Calculated properties

## alpha-Ti (P63/mmc), -1.5% biaxial strain in the (0001) plane
PBEsol results
average volume per atom: 16.4 Å3/atom
experimental value: unstrained Ti (P63/mmc): volume 17.64 Å³/atom (diffraction)

## zinc-blende cadmium sulphide, +1.5% biaxial strain in the (001) plane
PBEsol results
average volume per atom: 25.0 Å3/atom
experimental value: unstrained CdS (F-43m): volume 24.81 Å³/atom (diffraction)

## CaC2-type barium peroxide, +1.2% biaxial strain in the (001) plane
vdW-DF2 results
average volume per atom: 18.6 Å3/atom
experimental value: unstrained BaO2 (I4/mmm): volume 16.52 Å³/atom (diffraction)

## LaIrSi₃ (I4mm)
PBE results
average volume per atom: 18.3 Å3/atom
experimental value: volume 18.04 Å³/atom (diffraction)

## Ti₃NbCN₃ (P4mm)
SevenNet-l3i5 (machine-learned potential) results
average volume per atom: 10.1 Å3/atom

## CaCu5-type YCu₅
PET-OMAD-S (machine-learned potential) results
average volume per atom: 14.3 Å3/atom
experimental value: volume 14.81 Å³/atom (diffraction)

## hcp Cd (P63/mmc), at 3 GPa
PBEsol results
average volume per atom: 19.9 Å3/atom
experimental value: Cd (P63/mmc) at ambient pressure: volume 21.59 Å³/atom (diffraction)

## silicon dioxide (I4₁/amd)
BKS (force field) results
average volume per atom: 8.2 Å3/atom
experimental value: SiO2 (P3221): volume 12.56 Å³/atom (298 K, diffraction)

## K₄I₃F (Pm3̄m)
PBE results
average volume per atom: 41.9 Å3/atom

## MgZnO₂ (P3m1), +4.5% uniaxial strain along [0001]
PBEsol+D3 results
average volume per atom: 12.0 Å3/atom

## face-centered cubic aluminum, -0.8% biaxial strain in the (111) plane
LDA results
average volume per atom: 15.6 Å3/atom
experimental value: unstrained Al (Fm-3m): volume 16.41 Å³/atom (diffraction)

## Pd (Fm-3m)
GFN1-xTB (tight binding) results
average volume per atom: 15.8 Å3/atom
experimental value: volume 14.71 Å³/atom (diffraction)

## LiRhAl₂ (Fm3̄m)
PBEsol results
average volume per atom: 13.4 Å3/atom
experimental value: volume 13.35 Å³/atom (diffraction)

## zinc-blende InP (F-43m), at 4 GPa
GFN1-xTB (tight binding) results
average volume per atom: 25.3 Å3/atom
experimental value: InP (F-43m) at ambient pressure: volume 25.41 Å³/atom (diffraction)

## cubic BAs (F-43m)
GFN1-xTB (tight binding) results
average volume per atom: 13.1 Å3/atom
experimental value: volume 13.63 Å³/atom (diffraction)

## rutile MgF2 (P42/mnm), -2% uniaxial strain along [001]
PBEsol+D3 results
average volume per atom: 11.0 Å3/atom
experimental value: unstrained MgF2 (P42/mnm): volume 10.73 Å³/atom (diffraction)

## fluoroperovskite cesium calcium fluoride
optB88-vdW results
average volume per atom: 18.8 Å3/atom

## B2 LuMg (Pm3̄m)
PBEsol results
average volume per atom: 24.9 Å3/atom
experimental value: volume 25.33 Å³/atom (diffraction)

## YGa₂ (P6/mmm), at 4 GPa
r2SCAN results
average volume per atom: 19.9 Å3/atom
experimental value: YGa2 (P6/mmm) at ambient pressure: volume 21.05 Å³/atom (diffraction)

## face-centered cubic platinum
rev-vdW-DF2 results
average volume per atom: 15.5 Å3/atom
experimental value: volume 15.08 Å³/atom (diffraction)

## CaGa2 (P63/mmc)
PBEsol results
average volume per atom: 20.7 Å3/atom

## niobium monoselenide (Pm3̄m)
MS2 results
average volume per atom: 21.2 Å3/atom

## SrZn2As2 (P-3m1)
PBEsol results
average volume per atom: 21.9 Å3/atom

## antifluorite potassium selenide, at 3 GPa
LDA results
average volume per atom: 30.9 Å3/atom
experimental value: K2Se (Fm-3m) at ambient pressure: volume 37.69 Å³/atom (diffraction)

## rutile ZnF2 (P42/mnm), at 16 GPa
PBE results
average volume per atom: 10.8 Å3/atom
experimental value: ZnF2 (P42/mnm) at ambient pressure: volume 11.55 Å³/atom (diffraction)

## BaAg₂S₂ (P3̄m1)
PET-OMat-S (machine-learned potential) results
average volume per atom: 24.6 Å3/atom
experimental value: volume 23.97 Å³/atom (diffraction)

## CaScGeH (P6̄m2)
PET-OMAD-S (machine-learned potential) results
average volume per atom: 18.7 Å3/atom

## alpha-Sn (Fd-3m), at 2 GPa
GFN1-xTB (tight binding) results
average volume per atom: 33.3 Å3/atom
experimental value: Sn (Fd-3m) at ambient pressure: volume 34.19 Å³/atom (diffraction)

## Nowotny–Juza lithium zinc arsenide
TPSS results
average volume per atom: 17.3 Å3/atom

## cubic strontium fluoride, at 5 GPa
SCAN results
average volume per atom: 15.2 Å3/atom
experimental value: SrF2 (Fm-3m) at ambient pressure: volume 15.54 Å³/atom (diffraction)

## zinc telluride (R3m)
optB86b-vdW results
average volume per atom: 28.7 Å3/atom
experimental value: ZnTe (F-43m): volume 28.22 Å³/atom (diffraction)

## In (I4/mmm)
r2SCAN results
average volume per atom: 26.4 Å3/atom
experimental value: volume 25.49 Å³/atom (diffraction)